Simulation summary

GGA-PBEsol gives ordered In0.5Ga0.5N (P3m1) (biaxial ε∥ = +2%, (0001) plane) a volume of 13.8 Å^3/atom.

GGA-PBEsol gives c-zirconia a volume of 10.8 Å^3/atom. Measurements on it find a volume of 10.99 Å³/atom (diffraction).